Task: estimate the HSE03 result for the (0 0 1) surface of monoclinic NaAsS2 (space group C2/c, #15) (13.7 Å film).
Answer: calculated electronic band gap 1.68 eV
In the lab, bulk NaAsS2 (P21/c) shows a band gap of 2.23 eV.

Q: What does r2SCAN give for a neutral calcium-on-copper antisite defect (CaCu) (4-fold site) in tetragonal ZnCu3Ca2Ge4 (space group P-4m2, #115) (30-atom cell)?
A: The density of states N(E) averaged over approximately EF ± 0.4 eV is 0.307 states/eV per atom.